First-principles data

[PET-OMat-S (machine-learned potential)] TlCr₂ [I4/mmm, no. 139]: volume = 16.7 Å³ per atom
[HSE] NiAu2CuSn2 [Immm], at 8 GPa: volume = 16.6 Å³ per atom
[r²SCAN+rVV10] Cu₈Ru [I4/mmm, no. 139]: volume = 11.6 Å³ per atom
[OFR2] Ti6BSi2 [P-62m]: volume = 14.4 Å³ per atom; vs experimental value: volume = 14.86 Å³/atom (diffraction)
[r²SCAN] ordered Cd₀.₂₅Zn₀.₇₅S [P-4m2, no. 115]: volume = 20.9 Å³ per atom
[DFT-LDA] LaYIn2Sc4Te4 [I4mm]: volume = 25.5 Å³ per atom
[GGA-PBEsol] BiNbO₄ (bismuth niobate) [C2/c, no. 15], (001) in-plane biaxial strain of +2%: volume = 13.3 Å³ per atom; vs experimental value: unstrained BiNbO4 (P-1): volume = 13.55 Å³/atom (diffraction)
[GGA-PBEsol] ordered Hf₁.₅Ti₀.₅Rh [P4mm, no. 99]: volume = 17.4 Å³ per atom
[PET-MAD-S 1.6 (machine-learned potential)] CuPt-ordered Ga2AsSb [R3m], +1.5% biaxial strain in the (0001) plane: volume = 26.4 Å³ per atom
[GGA-PBEsol] wolframite-type scandium niobate [P2/c, no. 13]: volume = 11.5 Å³ per atom
[PET-OMAD-S (machine-learned potential)] SnAgF₆ [P-1, no. 2], (001) in-plane biaxial strain of +3%: volume = 15.9 Å³ per atom; vs experimental value: unstrained SnAgF6 (P-1): volume = 14.73 Å³/atom (diffraction)
[PET-MAD-S 1.6 (machine-learned potential)] InGaPSb [P21/m]: volume = 23.2 Å³ per atom
[PET-OMAD-S (machine-learned potential)] Cd₂Pt [Fm-3m, no. 225]: volume = 21.2 Å³ per atom
[PET-MAD-S 1.6+D3(BJ) (machine-learned potential)] YSeF [P-6m2]: volume = 18.1 Å³ per atom; vs experimental value: YSeF (Pnma): volume = 21.28 Å³/atom (diffraction)
[r²SCAN+rVV10] Cr₃VB₂ [Fmm2, no. 42], [001] axis strained uniaxially by +1.6%: volume = 9.6 Å³ per atom
[HSE] HgZn3S4 [Cm]: volume = 21.4 Å³ per atom